Calculated properties

When Y4FeRuCo2 [Pm] (+1.5% biaxial strain in the (010) plane) is calculated with MACE-MPA-0 (machine-learned potential), the volume is 21.5 Å³/atom.
When Pd3Ni3Ag2AuSn6 [R3] (+2% biaxial strain in the (10-10) plane) is calculated with r2SCAN, the volume is 18.4 Å³/atom.
We ran PET-OMat-S (machine-learned potential) on Ti5MoSi2 [P-4m2] and found that its volume is 15.3 Å³/atom.
We ran PBEsol on AlPTe2Se2 [P1, #1] and found that its volume is 28.3 Å³/atom.
We ran PBEsol on manganese diboride [P6/mmm, #191] and found that its volume is 7.5 Å³/atom. Experiment gives it a volume of 7.93 Å³/atom (diffraction).
When Fe2S3N [C2/m, #12] (C2/m atomic arrangement with 0% mixed pairs) is calculated with r²SCAN+rVV10, the volume is 12.9 Å³/atom.
When CaSbNO2 [I4/mcm, #140] is calculated with PBEsol, the volume is 12.2 Å³/atom.
We ran MACE-MPA-0 (machine-learned potential) on Hf2VCr2N5 [R3m] and found that its volume is 9.7 Å³/atom.
We ran PBEsol on Tl2WBr6 [Fm-3m] (-1% biaxial strain in the (111) plane) and found that its volume is 28.5 Å³/atom.
When MgLa3N [Pmmm, #47] is calculated with r²SCAN+SOC, the volume is 28.2 Å³/atom.
When NaHfPO5 [C2/c, #15] is calculated with HSE06 (remark: doubtful: two programs disagree under PBEsol), the volume is 12.7 Å³/atom.
When LaCu5 [F-43m, #216] is calculated with r2SCAN, the volume is 15.2 Å³/atom.